Simulation summary

r2SCAN meta-GGA predicts that TiMo5 in P-1 has a density of electronic states g(E) within roughly 0.4 eV on either side of the Fermi level of 0.563 states/eV per atom.

rMS-RPBEl gives orthorhombic VPd in Pmma a V/N of 13.9 A^3/atom.

r²SCAN+rVV10 gives monoclinic Co₃IrNi in Cm a density of electronic states g(E) within roughly 0.4 eV on either side of the Fermi level of 0.871 states/eV per atom, a spin polarization near EF of -59.12 % and a largest single-site spin moment (m_max) of 2.028 μ_B.

HSE12s+SOC predicts that hexagonal NbNiSi in P6̄2m has a density of electronic states g(E) within roughly 0.2 eV on either side of the Fermi level of 0.470 states/eV per atom.

r2SCAN meta-GGA predicts that tetragonal TaMo₂ in P4/mmm has a unit-cell parameter a of 3.192 Å, a c lattice constant of 9.600 Å, a theoretical density of 12.66 g/cm3, a mean nearest-neighbour distance of 2.754 Å and a mean interatomic distance between molybdenum and its 8 nearest neighbouring atoms of 2.759 Å.

HISS+SOC predicts that tetragonal Ag₂ZnGeSe₄ in I4̄ has a computed energy gap of 1.60 eV.

r2SCAN meta-GGA predicts that anatase-type TaNO (remark: without LO-TO splitting) has a top zone-centre optical mode of 793 cm^-1. When TaNO (P21/c) is measured, the highest zone-centre phonon is 835 cm⁻¹ (powder, Raman at ambient conditions).

WC gives L12 titanium trialuminide in Pm3̄m (ε_biax = +1% in the (001) plane) a computed energy gap of 0.00 eV. Experimentally, unstrained TiAl3 (phase not stated) has a band gap of 0 eV (metallic, no gap).

HSE06 hybrid DFT gives cubic VRuBi in F4̄3m a computed minimum direct band gap of 1.640 eV.

r2SCAN meta-GGA predicts that triclinic MgGa₂Te₃Se in P1 has a V/N of 30.9 A^3/atom.

r²SCAN+D3(BJ) predicts that trigonal InGa₅P₃Sb₃ in P3m1 (at a pressure of 1 GPa) has a computed energy gap of 0.00 eV.

EAM (force field) predicts that L10 AuCu (-1.6% [001] uniaxial strain) has a V/N of 14.4 A^3/atom. Experiment gives unstrained AuCu (P4/mmm) a volume of 14.39 Å³/atom (diffraction).

PET-MAD-S 1.6 (machine-learned potential) predicts that rhombohedral Ca₂AuN in R3m has a compression modulus of 62 GPa.

HSE06 hybrid DFT gives monoclinic ordered ZrS₁.₅Se₀.₅ in Pm (remark: doubtful: it includes the strain energy of another functional's geometry) a formation energy per atom of -1.69 eV atom⁻¹.

HSE12s predicts that rhombohedral RhPtO₂ in R3̄m has a computed energy gap of 0.00 eV.

r2SCAN meta-GGA gives Mg3Zn2S5 in R-3m a minimum optical phonon frequency ω_min at the Γ point (imaginary modes negative) of 64.49 cm^-1.

PET-OMAD-S (machine-learned potential) gives monoclinic Cu₄AlGaS₆ in Cm (ε_biax = +1.2% in the (001) plane) a minimum optical phonon frequency ω_min at the Γ point (imaginary modes negative) of 61.52 cm^-1.

DFT (PBEsol) predicts that otavite (cadmium carbonate) (at a pressure of 4.5 GPa) has a V/N of 11.0 A^3/atom. As measured, CdCO3 (R-3c) at ambient pressure has a volume of 11.39 Å³/atom (diffraction).

AM05 gives Cs2TeF4Cl2 in I4/mmm (remark: doubtful) an electron effective mass m* of 1.86 mₑ.

rVV10 gives trigonal NbTaS₃Se in P3m1 an elastic tensor component C33 of 54.42 GPa, an elastic tensor component C44 of 14.53 GPa and a polycrystalline Poisson's ratio ν (Hill average) of 0.239.

r2SCAN meta-GGA gives cubic Li₃N (lithium nitride) in Pm3̄m (+3% [001] uniaxial strain) a V/N of 14.9 A^3/atom. Measurements on unstrained Li3N (P6/mmm) find a volume of 11.36 Å³/atom (diffraction).

DFT (PBEsol) gives monoclinic Li₂Tl₂SSe₃ in C2 a mh* (harmonic average over directions) of 0.355 mₑ, a polycrystalline shear modulus in the Voigt-Reuss-Hill approximation of 12.15 GPa, an E_VRH of 32.30 GPa, a highest Γ-point phonon frequency of the simulation cell of 378.3 cm^-1, a polycrystalline Poisson's ratio ν (Hill average) of 0.330 and a polycrystalline longitudinal sound velocity of 2.932 km/s.

SevenNet-l3i5 (machine-learned potential) gives hexagonal Zr₃Ag₂PdAl₃ in P6̄2m a formation energy per atom of -0.48 eV atom⁻¹.

MACE-MPA-0 (machine-learned potential) predicts that orthorhombic Ti₄Mo₃Rh in Pmmm (remark: without LO-TO splitting) has a top zone-centre optical mode of 229 cm^-1.

BLYP gives orthorhombic La₃Hf₂ScGa₆ in Cmmm (remark: doubtful: it includes the strain energy of another functional's geometry) a mixing energy relative to LaScGa₂ and LaHfGa₂ in the P4/mmm structure of 0.103 meV/atom.

PET-OMAD-S (machine-learned potential) gives Li4Hf2ZnIn5 in I4/mmm a formation energy per atom of -0.25 eV atom⁻¹.

HISS predicts that orthorhombic AgCuSn in Pmc2₁ has a density of electronic states g(E) within roughly 0.4 eV on either side of the Fermi level of 0.240 states/eV per atom.

PBEsol0 gives zinc-blende ZnO (+1.2% [001] uniaxial strain) a computed minimum direct band gap of 3.050 eV, an energy difference ΔE with respect to the unstrained lattice of 0.336 meV/atom and a uniaxial normal stress (compression negative) of 0.790 GPa. Experiment gives unstrained ZnO (zinc blende, F-43m) a band gap of 3.27 eV.

HSE06 hybrid DFT gives VTa2N3 in R32 (on the lattice of VW2N3) a density of electronic states g(E) within roughly 0.2 eV on either side of the Fermi level of 0.022 states/eV per atom.

r2SCAN meta-GGA predicts that orthorhombic TaNbAsP in Pmm2 has a distance from tantalum to the furthest atom in its first coordination sphere of 2.614 Å.

DFT (PBEsol) predicts that Mo2Cr3Fe in R-3m (+3% uniaxial strain along [11-20]) has a density of electronic states g(E) within roughly 0.2 eV on either side of the Fermi level of 1.512 states/eV per atom, an energy difference ΔE with respect to the unstrained lattice of 9.569 meV/atom and a uniaxial normal stress (compression negative) of 8.029 GPa.

HSE06 hybrid DFT predicts that hexagonal CeIr in P6₃/mmc has a formation energy per atom of -0.94 eV atom⁻¹.